Simulation summary

Crystal & Symmetry & Case & experiment & Method & V/N [Å3/atom] \\
\hline
Na6ZnSn2 & C2/m & (010)-plane biaxial strain: +2.4% & unstrained Na6ZnSn2 (C2/m): volume 28.26 Å³/atom (293 K, diffraction) & PET-OMat-S (machine-learned potential) & 30.1 \\
TiSi3O8 & P-4m2 & pressure: 6 GPa & - & SevenNet-0+D3(BJ) (machine-learned potential) & 18.1 \\